Computed values

According to r2SCAN+D3(BJ), a neutral Se vacancy (next to 3 Ta) in TaSnSe4 (space group P-3m1) (24-atom cell) has an average outward displacement of the defect's nearest neighbors of 0.428 Å and a max. displacement of host atoms of 0.486 Å.

At the DFT (r2SCAN) level, a two-dimensional (2D) nanosheet of CrSBr (space group Pmmn) (1-layer slab) shows an ionization energy of 6.52 eV.

At the DFT (PBEsol) level, a titanium-for-tungsten substitution in alpha-WSi2 (+2% (001) epitaxial strain, dopant fraction 1/9) shows a DOS near E_F (about ±0.4 eV) of 0.214 states/eV per atom.

At the rev-vdW-DF2 level, a neutral nickel vacancy in H2NiO2 (space group P-3m1) ((0001)-oriented, in-plane biaxial strain of +0.75%, supercell size 45 atoms) shows an average outward displacement of the defect's nearest neighbors of 0.161 Å and a max. displacement of host atoms of 1.512 Å.

At the PBE+D3 level, a (001) film of MgO (about 8 Å thick, with Zn for the outermost Mg) shows a CBM depth below vacuum of 3.49 eV.

According to PET-MAD-S 1.6 (machine-learned potential), wurtzite InSb has a volume of 35.0 Å3/atom. Experiment gives InSb (F-43m) a volume of 33.98 Å³/atom (diffraction).

At the rev-vdW-DF2 level, tetragonal Bi2Pd (ε_biaxial = -1.2%, strain plane (001)) shows a DOS near E_F (about ±0.4 eV) of 0.390 states/eV per atom.

According to DFT (PBEsol), PdPtCd4Mg2 (space group Pmm2) has a computed E_g of 0.00 eV.

According to DFT (PBE), the (0001) surface plane of TaGe2 (space group P6_222) (slab thickness = 4.5 Å) (remark: doubtful: it includes the strain energy of another functional's geometry) has a surface energy γ of 1.57 J m⁻².

According to revPBE+D3(BJ), a germanium-for-arsenic substitution in Li2Mg3As2S (space group P4/mmm) (site fraction 1/8) has a DOS near E_F (about ±0.4 eV) of 0.210 states/eV per atom.

According to DFT (PBEsol), P substituting for S in sulvanite Cu3NbS4 (space group P-43m) (25% P) has a lattice parameter a of 5.416 Å, an average distance from the impurity site to the 4 nearest atoms of 2.323 Å and a volume change per atom of 0.111 %.

According to DFT (PBE), a neutral silver self-interstitial in hcp Ag (space group P6_3/mmc) ((0001)-oriented, in-plane biaxial strain of -0.75%, supercell size 36 atoms) has a max. displacement of host atoms of 0.938 Å.

According to DFT (PBE), a neutral oxygen vacancy (next to 1 Mo) in WMoO6 (space group P4mm) (32-atom supercell) (remark: doubtful) has a net μ_spin per cell of 0.444 μ_B and a largest local spin magnetic moment μ_spin of 0.161 μ_B.

According to DFT (PBE), a cadmium-for-gallium substitution in In3GaN4 (space group Cm) (+1.2% biaxial strain in the (001) plane ({10-11} of the parent hexagonal lattice), 1 in 4 substituted) has a ΔE_sub of 2.69 eV.

At the DFT (PBE) level, HfZrTi2S8 (space group P1) shows a harmonic mean of the directional hole effective masses of 0.399 m0 and a mixing energy relative to HfTiS4 and ZrTiS4 in the Pc structure of 0.024 meV/atom.

According to DFT (PBEsol), the (11-20) surface plane of rhombohedral GeTe (slab thickness = 6.2 Å) has a surface energy γ of 0.46 J m⁻².

At the DFT (PBE) level, the (001) surface plane of Ta4N5 (space group I4/m) (slab thickness = 6.4 Å) shows a surface energy γ of 1.38 J m⁻².

At the DFT-LDA level, the (100) surface plane of Hf2Al3 (space group Fdd2) (slab thickness = 9.5 Å) (remark: doubtful: it includes the strain energy of another functional's geometry) shows a surface energy γ of 2.03 J m⁻².

According to DFT (PBEsol), an arsenic-for-sulfur substitution in Zn2SeS (space group P-4m2) (site fraction 1/8) (remark: doubtful: it includes the strain energy of another functional's geometry) has a ΔE_sub of 2.33 eV.

At the DFT (PBE) level, the (10-10) surface plane of Ti2CO (space group R-3m) (slab thickness = 4.3 Å) (remark: doubtful: it includes the strain energy of another functional's geometry) shows a surface energy γ of 3.01 J m⁻².

According to MACE-MPA-0 (machine-learned potential), Si2GeSn (space group P3m1) has a formation energy of 0.11 eV/atom.

At the DFT (PBEsol) level, a cadmium-for-indium substitution (next to 1 P and 3 Sb) in In2PSb (space group P3m1) (site fraction 1/18) shows a DOS near E_F (about ±0.4 eV) of 0.111 states/eV per atom.

At the non-SCC DFTB (tight binding) level, 2H-SiC shows a volume of 10.6 Å3/atom. When it is measured, the volume is 10.34 Å³/atom (diffraction).

At the DFT (PBEsol) level, the (100) surface plane of SnSi2CGe2 (space group Imm2) (slab thickness = 5.4 Å) shows a DOS near E_F (about ±0.2 eV) of 0.320 states/eV per atom.

At the DFT (PBEsol) level, the (001) surface of Ta2NbC3 (space group Immm) (19.0 Å film) shows a DOS near E_F (about ±0.2 eV) of 0.369 states/eV per atom.

According to DFT-LDA, a two-dimensional (2D) nanosheet of 1T-PtSe2 (1-layer slab) has a CBM depth below vacuum of 4.64 eV.

According to DFT (PBEsol), the (110) surface plane of SnSiO4 (space group I4_1/amd) (slab thickness = 4.6 Å) has an ionization energy of 7.91 eV.

At the vdW-DF-C09 level, Ba4Zr2SnPbO12 (space group I4/mmm) (remark: doubtful: it includes the strain energy of another functional's geometry) shows a formation energy of -3.02 eV/atom.

According to PBEsol+D3(BJ), the (11-20) surface plane of CdHgSeTe (space group P3m1) (slab thickness = 11.4 Å) has an ionization energy of 5.21 eV.

According to DFT (PBE), the (010) surface plane of MoGeSi (space group P2_1/m) (slab thickness = 3.4 Å) has a nearest-neighbor distance averaged over all atoms of 2.471 Å, a z_max − z_min of the slab's atomic positions of 1.966 Å and a closest atom–atom distance of 2.379 Å.

At the DFT (PBE) level, the (11-20) surface plane of CdZnO2 (space group R3m) (slab thickness = 5.1 Å) shows a computed direct band gap of 1.091 eV.

According to DFT (PBEsol), KMgNiO6I (space group P312) has a largest local spin magnetic moment μ_spin of 1.535 μ_B.